{"compound": "Ba4 Nb2 O9", "space_group": "P6₃/m", "method": "GW (G0W0@r2SCAN)", "theoretical Eg^dir [eV]": 5.66, "quasi-particle pole strength at the valence band top": 0.76, "QP weight at the CBM": 0.81, "theoretical Eg (with SOC) [eV]": 5.65, "theoretical lowest direct bandgap including spin-orbit interaction [eV]": 5.65}
{"compound": "Ag5 F2 Se2", "space_group": "C2/m", "method": "r²SCAN", "Ag–F nearest-neighbor distance [angstrom]": 2.33, "Ag–Se nearest-neighbor distance [angstrom]": 2.52}
{"compound": "Ba2 N1 Nb1 O3", "space_group": "Cmcm", "method": "r²SCAN", "hole effective mass along the c axis [m_e]": 0.25, "hole effective mass along the b axis [m_e]": 0.68}
{"compound": "Co1 Mg1 Y4", "space_group": "F4̄3m", "method": "r²SCAN", "average net Bader charge per Y atom [e]": 0.96, "average net Bader charge per Co atom [e]": -2.57}
{"compound": "LaZn2AlGe", "space_group": "P4/nmm", "method": "r²SCAN", "real part ε1 of the complex permittivity for 633 nm light": 3.2, "absorptive part ε2 of the complex permittivity for 633 nm light": 23}
{"compound": "Ba7 Br12 I2", "space_group": "P6̄", "method": "r2SCAN+rVV10", "theoretical lowest direct bandgap including spin-orbit interaction [eV]": 4.11}
{"compound": "C4 F6 O4 Ru1", "space_group": "P1̄", "method": "r2SCAN+rVV10", "elastic tensor component C44 [GPa]": 9.9, "elastic tensor component C55 [GPa]": 10.5, "elastic tensor component C66 [GPa]": 11.5, "elastic tensor component C14 [GPa]": -0.5, "elastic tensor component C15 [GPa]": 3.3, "elastic tensor component C16 [GPa]": 1.1}
{"compound": "Ba2 Bi1 Ge2", "space_group": "Cmmm", "method": "r2SCAN+rVV10", "band center ε_6s − EF of occupied Bi states [eV]": -10.44, "bismuth 6p occupation number per atom": 4.1, "band center ε_6p − EF of occupied Bi states [eV]": -1.81}
{"compound": "As1 Ni5 Zn2", "space_group": "I4/mmm", "method": "r²SCAN", "absorption cross section per unit volume of a small sphere in water from 400 to 700 nm [μm²/μm³]": 21, "absorption cross section per unit volume of a small sphere in water from 700 to 1350 nm [μm²/μm³]": 3.7}
{"compound": "ZnGa2TeO6", "space_group": "C2/c", "method": "r²SCAN", "elastic tensor component C11 [GPa]": 187, "elastic tensor component C12 [GPa]": 96.6, "elastic tensor component C13 [GPa]": 85.3, "elastic tensor component C22 [GPa]": 143, "elastic tensor component C23 [GPa]": 61.6, "elastic tensor component C33 [GPa]": 205}
{"compound": "B5 Cd1 F3 O7", "space_group": "Cmc2₁", "method": "r²SCAN", "electron effective mass along b [m_e]": 0.95, "electron effective mass along c [m_e]": 1.2, "electron effective mass along a [m_e]": 1.2}
{"compound": "Ge1 O6 Se2", "space_group": "P2₁/c", "method": "GW (G0W0@r2SCAN)", "theoretical bandgap [eV]": 6.8, "expt.": "band gap = 5.27 eV (powder, optical diffuse reflectance)"}
{"compound": "NiAl", "space_group": "R-3", "method": "r²SCAN", "density of states at the Fermi level [per eV per atom]": 0.28}
{"compound": "Ba3 Rh4 Zn2", "space_group": "C2/m", "method": "r²SCAN", "bulk modulus B0 [GPa]": 58}
{"compound": "CuTa2S4", "space_group": "P3m1", "method": "r2SCAN+rVV10", "N_3d(EF) of Cu in states/(eV·Cu atom)": 0.076, "N_5d(EF) of Ta in states/(eV·Ta atom)": 0.78, "N_3p(EF) of S in states/(eV·S atom)": 0.10}
{"compound": "Ba1 F12 Hg3 Na4", "space_group": "Im3̄", "method": "r²SCAN", "cell volume per atom [A^3/atom]": 15}